Calculated properties

Calculations on Zr2Ti3Ni2 (space group C2/m, monoclinic) with HSE06 hybrid DFT yield a computed electronic band gap of 0.00 eV.
With HISS, we obtain for a (010) slab of ordered PbSe0.5Te0.5 (space group C2/m, monoclinic) (film thickness 17.8 Å) a computed electronic band gap of 1.37 eV. In experiments on bulk PbSe0.5Te0.5 (alloy, Fm-3m), the band gap is 0.3 eV (300 K, optical gap).
Calculations on PbSnSSe (space group Cm, monoclinic) with r2SCAN+SOC (remark: doubtful: the gap is so narrow that the bands may be crossed or inverted) yield a computed electronic band gap of 0.11 eV.
Calculations on SrCa5Se6 (space group P-62m, hexagonal) with r2SCAN0 yield a computed electronic band gap of 3.54 eV.
With HSE06 hybrid DFT, we obtain for a (101) slab of La3Ta2N6 (space group I4/mmm, tetragonal) (film thickness 4.0 Å) a computed electronic band gap of 0.00 eV.
Calculations on a (100) slab of CdVO3 (space group Pnma, orthorhombic) (film thickness 7.1 Å) with HSE06 hybrid DFT yield a computed electronic band gap of 2.37 eV.
With SOGGA, we obtain for a (001) slab of Au3Ag2In2 (space group C2/m, monoclinic) (film thickness 13.2 Å) a computed electronic band gap of 0.00 eV.
With HSE06 hybrid DFT, we obtain for a (100) slab of Ti2Mo2N3 (space group I4/mmm, tetragonal) (film thickness 6.3 Å) a computed electronic band gap of 0.00 eV.